DFT results

alpha-Ge3N4 | r²SCAN | lattice constant a: 8.214 Å | lattice constant c: 5.940 Å; vs lab value: a = 8.202, c = 5.941 Å (powder)
Ga3PBi2(100) slab (space group Imm2, #44), 8.5 Å thick | r²SCAN+SOC | ionization energy: 4.40 eV
ordered Sn0.25Si0.25Ge0.5(11-20) slab (space group R3m, #160), H-terminated 8.3 Å slab | rev-vdW-DF2 | calculated smallest direct gap: 1.119 eV
ScIn2Al3N6 (space group P31m, #157) | PET-OMAD-S (machine-learned potential) | volume: 12.7 Å³ per atom
Hf2CSi (space group Pmn21), (100) surface, 6.4 Å film | GGA-PBEsol | mean distance to the nearest neighbour: 2.232 Å | distance between the film's outermost nuclei: 5.731 Å | shortest distance between two atoms: 2.063 Å
Ag (space group C2/m, #12), neutral lattice vacancy (v_Ag) (site 1 of 2), 27 atoms per supercell, pure elements as reference | DFT-LDA (remark: doubtful: it includes the strain energy of another functional's geometry) | formation energy: 1.23 eV
ordered Sn0.5Si0.5C (space group P63mc, #186), neutral antisite silicon on the tin sublattice (Si_Sn), 32 atoms per supercell | DFT-LDA | calculated widest gap near the Fermi level: 1.202 eV | calculated gap between filled and empty levels: 1.202 eV
BeZn3O4 (space group I-42m, #121), neutral missing zinc atom (v_Zn) (site 1 of 2), 32 atoms per supercell, pure elements as reference | GGA-PBEsol | formation energy: 4.98 eV
TiPt3SSe7 (space group Pm), Cl substituting for Se (site 2 of 7), 1 in 14 | r²SCAN+D3(BJ) | substitution energy: 0.54 eV
YTh3 (space group Pm-3m), (111) surface, 8.6 Å film | r²SCAN+D3(BJ) | density of states within about 0.2 eV of the Fermi level: 1.421 states/eV per atom
GaBSb2 (space group R3m), (11-20) surface, 6.1 Å film | GGA-PBE | electron affinity: 4.00 eV
hexagonal close-packed Al, substitutional magnesium (Mg_Al), site fraction 1/48 | SevenNet-0 (machine-learned potential) | substitution energy: 0.11 eV
ordered Al0.75In0.25P0.5As0.25Sb0.25 (space group Pmm2, #25) | PET-OMat-S (machine-learned potential) | longitudinal speed of sound in a polycrystal: 5.356 km/s | transverse speed of sound in a polycrystal: 3.012 km/s | elastic Debye temperature: 341.2 K
ordered TiSi0.5Ge0.5O4 (space group Immm, #71), tantalum atom occupying a titanium lattice site (Ta_Ti), site fraction 1/6 | LAK | largest spin moment on one atom: 0.273 μB
Si2COS(010) slab (space group Cc, #9), 9.3 Å thick | GGA-PBEsol | electron affinity: 4.23 eV
ordered In0.5Al0.5N(110) slab (space group I-42d, #122), 10.0 Å thick | rev-vdW-DF2 | ionization energy: 5.50 eV
MoN (space group P63/mmc), (10-10) surface, 12.3 Å film | r²SCAN+D3(BJ)-ATM | density of states within about 0.2 eV of the Fermi level: 0.495 states/eV per atom
Rb2SnI6 (space group Fm-3m, #225) | GGA-PBEsol | density: 4.644 g/cm³ | mean distance to the nearest neighbour: 3.129 Å | lattice constant a: 11.46 Å | mean distance from Rb to its 12 nearest neighbours: 4.050 Å; vs lab value: a = 11.6 Å (K2PtCl6 type)
ordered InP0.5As0.5(100) slab (space group Pmn21, #31), 8.6 Å thick | GGA-PBE | surface energy: 0.50 J/m²
NbSnS4 (space group P2/m, #10), free-standing 2D crystal, number of layers: 2 | optB88-vdW | work function: 6.18 eV
NbMo(010) slab (space group Cmmm, #65), 4.6 Å thick | GGA-PBE | surface energy: 2.43 J/m²
ordered Hf0.5Zr0.5O2 (space group Pc, #7) | HSE | calculated band gap: 5.64 eV
D019 Mg0.25Cd0.75 (space group P63/mmc, #194), lithium atom occupying a cadmium lattice site (Li_Cd), site fraction 1/18 | PET-OMat-S (machine-learned potential) | substitution energy: -0.50 eV
pyrite-type ZnSe2 (space group Pa-3), (110) surface, 8.8 Å film | PBE+D3(BJ) | ionization energy: 5.15 eV